{"formula": "Hf2ZrSnS8", "sg": "P2/m", "xc": "HSE06+D3(BJ)", "calculated band gap [eV]": 1.16}
{"formula": "ordered GaP0.5As0.5", "sg": "Cm", "case": "+3% (010) biaxial strain", "xc": "HSE06 hybrid DFT", "calculated band gap [eV]": 1.39, "expt.": "unstrained GaP0.5As0.5 (alloy, F-43m): band gap = 2.0 eV (300 K)"}
{"formula": "La2BiAs", "sg": "P4/mmm", "xc": "HSEsol", "calculated band gap [eV]": 0.00}
{"formula": "InBPSb", "sg": "P3m1", "xc": "HSE06 hybrid DFT", "calculated band gap [eV]": 0.84}